DFT results

Q: What does r²SCAN+rVV10 give for Si₂C₃ (space group #160)?
A: The length of lattice vector a is 2.776 Å, the lattice parameter c is 44.62 Å, the crystallographic density D_x is 3.085 g/cc and the average distance from each atom to its closest neighbor is 1.733 Å.

Task: estimate the PET-OMAD-S (machine-learned potential) result for wurtzite ZnS (space group #186).
Answer: volume per atom 19.2 Å^3/atom
Experimentally, it has a volume of 19.81 Å³/atom (diffraction).